First-principles data

AM05 predicts that La4SbP2Se (space group P2/m) (on the lattice of La4AsP2Se) has a mean density of states in a window of roughly ±0.2 eV centred on EF of 0.310 states/eV per atom.
DFT-PBEsol predicts that Hf8NiPd (space group P4/mmm) (+2% uniaxial strain along [110]) has a mean density of states in a window of roughly ±0.2 eV centred on EF of 1.024 states/eV per atom, an E_strained − E_unstrained of 2.531 meV per atom and a uniaxial normal stress (compression negative) of 1.988 GPa.
HSE06+D3 predicts that H3PO4 (space group Cm) (at 2 GPa) (remark: doubtful) has a directional harmonic mean hole mass ⟨1/mh*⟩⁻¹ of 3.035 m₀.
GW (G0W0 from r2SCAN) predicts that CdGaSbSe (space group R3m) has a calculated direct gap Eg,dir of 1.006 eV.
DFT-PBEsol gives Fe2Co7Pt3 (space group Cm) a mean density of states in a window of roughly ±0.4 eV centred on EF of 1.038 states/eV per atom, a DOS spin polarization near EF of -47.61 % and a largest single-site spin moment (m_max) of 2.739 μ_B.
TM predicts that Mn2FeNi2CoAl2 (space group P-4m2) (remark: doubtful: it includes the strain energy of another functional's geometry) has a formation enthalpy of -0.4 eV atom⁻¹.
DFT-HSE06 predicts that V2CrMo (space group P4/mmm) (remark: doubtful: it includes the strain energy of another functional's geometry) has a formation enthalpy of 0.2 eV atom⁻¹.
DFT-PBEsol gives Mn7Fe (space group I4/mmm) a magnetic moment of 0.0 Bohr magnetons per atom.
DFT-PBEsol gives AuAgGe4P4 (space group P2/c) a V/N of 19 Å3/atom.
EAM (force field) predicts that Ti3Co13 (space group P-6m2) has a bulk elastic modulus of 161 GPa.
HSE06+D3(BJ) predicts that C24H16F4I2N2 (space group P-1) (+1.2% uniaxial strain along [010]) has a calculated band gap Eg of 4.2 eV.
DFT-HSE06 gives ordered CdSe0.5Te0.5 (space group P3m1) (+3% shear strain between [0001] and [11-20]) a mean nearest-neighbour distance of 2.707 Å, a shortest Te–neighbor distance in the first coordination shell of 2.796 Å and a distance from Te to its farthest first-shell neighbor of 2.846 Å.
r2SCAN+rVV10 predicts that Ni10SnSiSe4 (space group Cmmm) (-1.6% uniaxial strain along [001]) has a calculated band gap Eg of 0.0 eV.
SCAN gives BaRhIrSn2 (space group I-4m2) a mean density of states in a window of roughly ±0.2 eV centred on EF of 0.352 states/eV per atom.
DFT-PBEsol predicts that Pu4As3P (space group Pm-3m) (+0.5% biaxial strain in the (001) plane) has a magnetic moment of 2.5 Bohr magnetons per atom.
DFT-PBEsol predicts that CaPb2 (space group R-3m) has a θD from elastic constants of 160.1 K.
BLYP gives Pb2CdZnSe4 (space group Pm) a directional harmonic mean hole mass ⟨1/mh*⟩⁻¹ of 0.640 m₀.
Experiment gives C2H18CdN2O12S2 (P-1) a volume of 9.09 Å³/atom (293 K, diffraction). PET-OMAD-S+D3(BJ) (machine-learned potential) predicts that C2H18CdN2O12S2 (space group P-1) has a V/N of 9 Å3/atom.
DFT-r2SCAN gives Pb5MgSe3S3 (space group P4/mmm) (remark: without LO-TO splitting) a highest phonon wavenumber at q = 0 (without LO–TO splitting) of 261 cm-1.
DFT-r2SCAN predicts that Ag2NiSnS4 (space group I-4) (remark: doubtful: the run may have ended in a false, metastable or unconverged electronic or spin state) has a mean density of states in a window of roughly ±0.4 eV centred on EF of 0.393 states/eV per atom, a frequency of the highest optical mode at Γ in the computed cell of 485.4 cm-1 and a largest single-site spin moment (m_max) of 1.215 μ_B.
MACE-MPA-0 (machine-learned potential) gives Ga4Al3NAs6 (space group R3m) a bulk elastic modulus of 77 GPa.
DFT-r2SCAN predicts that PtCo3Pd (space group Imm2) has a mean density of states in a window of roughly ±0.2 eV centred on EF of 0.859 states/eV per atom, a DOS spin polarization near EF of -68.85 % and a largest single-site spin moment (m_max) of 2.085 μ_B.
DFT-r2SCAN predicts that La3Cd2Sn2 (space group Immm) has a V/N of 31 Å3/atom.
r2SCAN0 gives RbTaO3 (space group Pm-3m) (on the lattice of KTaO3) a calculated band gap Eg of 4.5 eV.
DFT-r2SCAN predicts that MgScAl6 (space group P4/mmm) (+0.5% biaxial strain in the (001) plane) (remark: doubtful: the k-mesh, or the interpolation on it, may be too coarse) has a cell length c of 4.084 Å, a shortest Mg–neighbor distance in the first coordination shell of 2.893 Å and a distance from Mg to its farthest first-shell neighbor of 2.912 Å.
HSE06+D3 gives CBrAs (space group R3m) (-1.5% biaxial strain in the (0001) plane) a cell parameter a of 6.880 Å, a cell length c of 7.200 Å, a D_calc of 2.816 g/cc, a mean nearest-neighbour distance of 1.698 Å, a shortest As–neighbor distance in the first coordination shell of 1.656 Å and a distance from As to its farthest first-shell neighbor of 1.656 Å.
BEEF-vdW predicts that MgCuP (space group P4/nmm) has a V/N of 15 Å3/atom.
DFT-r2SCAN gives Rb2TaBr6 (space group Fm-3m) a mean density of states in a window of roughly ±0.2 eV centred on EF of 1.032 states/eV per atom, a Voigt–Reuss–Hill shear modulus of 7.32 GPa, an aggregate Young's modulus Y (VRH) of 18.69 GPa, an elastic stiffness constant C11 of 20.36 GPa, an elastic stiffness constant C12 of 10.72 GPa and an elastic stiffness constant C44 of 9.69 GPa.
SevenNet-0 (machine-learned potential) gives CaCoNiSi2 (space group Imma) a V/N of 15 Å3/atom.
Experiment gives HfGeO4 (I41/a) a volume of 10.34 Å³/atom (diffraction). PBEsol+U predicts that HfGeO4 (space group Cm) has a V/N of 13 Å3/atom.
DFT-r2SCAN gives Ca2LaPt2PdGa3 (space group Amm2) (at 9 GPa) (remark: doubtful: the k-mesh, or the interpolation on it, may be too coarse) a cell parameter a of 4.043 Å, a unit-cell edge length b of 12.07 Å and a cell length c of 6.928 Å.
PET-OMat-S (machine-learned potential) gives Sr3TiFe2O9 (space group P4/mmm) (+0.8% uniaxial strain along [110]) a V/N of 12 Å3/atom.